1. GaAlP₂ (I4̄2d): DFT (r2SCAN) Debye average elastic wave velocity (vm) 4.52 km s⁻¹, highest acoustic velocity v_max over all propagation directions 7.51 km s⁻¹, slowest speed of sound in any crystal direction 3.42 km s⁻¹, longitudinal acoustic impedance of the polycrystalline aggregate 22.8 MRayl, minimum lattice thermal conductivity at 300 K (Cahill model) 0.97 W m⁻¹ K⁻¹
2. Y₃ScSi₄O₁₄ (P2), (201̄) facet: DFT (r2SCAN) E_surf 1.2 J/m^2
3. Ta7Re4B4 (Immm), (121) surface: DFT (r2SCAN) E_surf 3.4 J/m^2
4. Cs₂TlAs₃P₄ (Cc): r2SCAN+rVV10 atomic volume 32 Å^3/atom
5. Hg₂SnS₂Br₂ (P2₁/c): r2SCAN+rVV10 with independent particles and HSE06's gap, at 589 nm double refraction at 589 nm (if that is longer than the direct-gap wavelength) 0.088, sub-direct-gap refractive index n(589 nm) 2.66
6. Al3Ge (Cmcm): DFT (r2SCAN) magnetization M 0.0 Bohr magnetons per atom
7. Se₅S (C2), temperature: 600, bands: hse06, carriers: holes, doping: 19: phonons at Γ and the response to a field (r2SCAN) AMSET input static dielectric constant ε0 7.8
8. YScSiO₅ (C2/c): first-order quasi-harmonic phonons in HSE06 (with r2SCAN's k-mesh correction) vibrationally corrected HSE06 volume V at T = 300 K 12.55 Å^3/atom, fraction of the positive expansion contribution compensated by NTE modes (mode Grüneisen parameter γi < 0) at 300 K, calculated with HSE06 7 %
9. K₈Al₂O₇ (P2₁/c): DFT (r2SCAN) atomic volume 18 Å^3/atom
10. Sc₂Ru₃Si (P6₃/mmc): DFT (r2SCAN) atomic volume 16 Å^3/atom
11. CoNi (I4₁/amd): DFT (r2SCAN) largest atomic magnetic moment 1.99 Bohr magnetons, magnetisation μ0M 1.40 T, modulus of the electron spin polarization P(EF) 65 %, E(lowest non-FM order) − E(FM) 142 meV per magnetic atom; vs observed: CoNi (alloy, Fm-3m): saturation moment per atom = 1.235 μB (magnetic induction); CoNi (Fm-3m): ordered moment = 1.8 μB (for Co, neutron diffraction)
12. GaAsO₄ (gallium orthoarsenate) (I4₁md): DFT (r2SCAN) atomic volume 10 Å^3/atom; vs observed: GaAsO4 (P3121): volume = 13.63 Å³/atom (293 K, diffraction)
13. GeSiAs₂ (P3m1): r2SCAN+D4 atomic volume 24 Å^3/atom
14. Ge₃As₄ (Pnma): hybrid DFT (HSE06) theoretical bandgap 1.3 eV
15. Be5Si3 (Cmcm): DFT (r2SCAN) majority-minus-minority spin polarisation of the current 0.00 %, minimum plasma frequency over all directions 2.50 eV, highest Drude plasma frequency along any direction 3.69 eV, electron mean free path–resistivity product λρ_0 28.5 10⁻¹⁶ Ω m², ρλ along the best axis 20.5 10⁻¹⁶ Ω m², product of bulk resistivity and mean free path along the least favourable axis 49.6 10⁻¹⁶ Ω m²
16. GaAlO₃ (R32): DFT (r2SCAN) lattice thermal conductivity along the a axis at 300 K from the Boltzmann transport equation with r2SCAN 14.28 W m⁻¹ K⁻¹, lattice contribution to the thermal conductivity along b at 300 K (Boltzmann transport, r2SCAN meta-GGA) 14.28 W m⁻¹ K⁻¹, r2SCAN BTE lattice thermal conductivity along c at 300 K 15.73 W m⁻¹ K⁻¹, thermal-conductivity-weighted median phonon mean free path at 300 K from r2SCAN BTE calculations 63.3 nm, isotopically pure average lattice thermal conductivity at 300 K (r2SCAN, BTE) 14.87 W m⁻¹ K⁻¹, r2SCAN BTE 4ph share of heat-carrying phonon scattering at T = 300 K 3.2 %
17. rock-salt lanthanum phosphide (Fm3̄m), (100) facet: DFT (r2SCAN) E_surf 0.7 J/m^2
18. CdSbAs (Pna2₁), temperature: 300: DFT (PBEsol) κL along the c axis at 300 K from the phonon BTE with PBEsol 2.93 W m⁻¹ K⁻¹
19. LiMg₆InS₈ (Fm3̄m): hybrid DFT (HSE06) theoretical bandgap 2.9 eV
20. BaGe₂B₆ (R3m): DFT (r2SCAN) compression modulus 94 GPa
21. CdZnS₂ (R3m): Meep, on r2SCAN with the gap of HSE06 extinction ratio of the wire-grid polariser at a wavelength of 193 nm 35.4 dB, wire-grid polarizer transmittance at 193 nm 16 %
22. Lu₂ScAlB₂TeO₁₂ (R3), temperature: 300: Boltzmann equation in PET-MAD, on a structure that the potential relaxed and DFT didn't coherence fraction κC/κL at 300 K (MLIP, BTE) 3.85 %, four-phonon scattering rate normalized to the total rate for heat-carrying phonons at 300 K (BTE with MLP force constants) 3.8 %, cutoff MFP giving half of the total lattice thermal conductivity at 300 K by the BTE with a machine-learned force field 53.3 nm, a-axis lattice thermal conductivity at 300 K (BTE, machine-learned potential) 7.77 W m⁻¹ K⁻¹, lattice thermal conductivity κb at 300 K from BTE calculations with an ML potential 7.77 W m⁻¹ K⁻¹, lattice thermal conductivity along the c axis at 300 K (BTE, MLIP) 5.78 W m⁻¹ K⁻¹
23. CsSbTe₄ (P2₁/c): hybrid DFT (HSE06) theoretical lowest direct bandgap 1.50 eV, theoretical Eg^SOC 1.28 eV
24. 3R-molybdenum disulphide: r2SCAN+rVV10 rigidity modulus 39 GPa, E 96 GPa; vs observed: MoS2 (phase not stated): Young's modulus = 270 GPa (2D material)